DFT results

LDA gives CuNi2Rh (space group Cmmm) a formation energy per atom of 0.05 eV atom⁻¹.
GW (G0W0 from PBE) gives ordered GaP0.25As0.75 (space group Pm) (at a pressure of 2 GPa) a computed E_gap of 1.50 eV. Measurements on GaP0.25As0.75 (alloy, F-43m) find a band gap of 1.72 eV (film, photoluminescence).
PET-OMAD-S (machine-learned potential) gives InSc6YN8 (space group C2/m) (+3% (001) biaxial strain) a cell volume per atom of 12.3 Å^3/atom.
Stillinger-Weber (force field) gives Zn3SeTe2 (space group C222) (remark: doubtful: it relaxed to a cell whose proportions differ from the given one's by over 8%) a lowest zone-center optical phonon frequency (negative if imaginary) of 48.37 cm-1.
LDA gives ordered Sn0.25Ge0.75Te (space group Pm) (+2% (001) biaxial strain) a strain energy of 5.144 meV per atom and an avg. in-plane stress (+ = tension) of 1.522 GPa.
SevenNet-l3i5 (machine-learned potential) gives Ca2SeSO2 (space group R3m) (remark: without LO-TO splitting) a maximum zone-center phonon frequency (no LO-TO splitting) of 592 cm-1.
CHGNet 0.3.0 (machine-learned potential) predicts that SiO2 (space group C2/c) (-2.25% biaxial strain in the (001) plane) has an avg. in-plane stress (+ = tension) of -1.501 GPa.
PBEsol gives Sc2Cu2S3Se (space group C2) ([100] axis strained uniaxially by -3%) a d_max from Cu to its first coordination shell of 2.439 Å.
PBEsol predicts that AuCdIn8 (space group C222) has an electronic DOS in a window of about ±0.2 eV centered on the Fermi energy of 0.446 states/eV per atom.
PBEsol predicts that TaYO4 (space group P-4m2) has a formation energy per atom of -3.14 eV atom⁻¹. In experiments on TaYO4 (M' monoclinic, P2/c), the formation enthalpy is -2067 kJ/mol, or -3.571 eV/atom (powder, 298 K, oxide melt solution calorimetry with literature oxide enthalpies).
PBEsol predicts that FeCuCa2O4 (space group P4/mmm) (+3.6% equibiaxial strain in (001), other strain components zero) has an electronic DOS in a window of about ±0.2 eV centered on the Fermi energy of 0.386 states/eV per atom, a spin polarization near the Fermi level of -60.94 %, a maximum local spin moment of 3.010 Bohr magnetons, a strain energy of 30.56 meV per atom and an avg. in-plane stress (+ = tension) of 12.44 GPa.
PBE predicts that full-Heusler AlRu2Ta (at a pressure of 5 GPa) (remark: without LO-TO splitting) has a maximum zone-center phonon frequency (no LO-TO splitting) of 306 cm-1.
PET-MAD-S 1.6 (machine-learned potential) predicts that SnMgSeTe (space group P4/mmm) has a G_VRH of 28.99 GPa, a Young's modulus E in the Hill approximation of 72.57 GPa, a C11 of 92.44 GPa, a C12 of 45.07 GPa, a C13 of 16.71 GPa and a C33 of 98.61 GPa.
PBEsol predicts that BaAl2SnO6 (space group I-42m) has a formation energy per atom of -2.46 eV atom⁻¹.
PBEsol gives HfSnO4 (space group P-4m2) (at 5 GPa) a lattice parameter along the a axis of 3.536 Å, a cell parameter along the c axis of 5.229 Å, a crystal density of 9.176 g/cc and a ⟨dNN⟩ of 2.031 Å.
PBE gives AlPO4 (space group P63mc) (remark: doubtful) a hole effective mass (harmonic mean over directions) of 1.750 m₀.